Calculations on the (10-10) facet of trigonal Na3Bi in P-3c1 (d_slab = 13.5 Å) with r2SCAN+D4 yield a theoretical band gap of 0.2 eV. Experiment gives Na3Bi (P63/mmc) a band gap of 0.3 eV (film, 2 layers, 5 K, scanning tunnelling spectroscopy).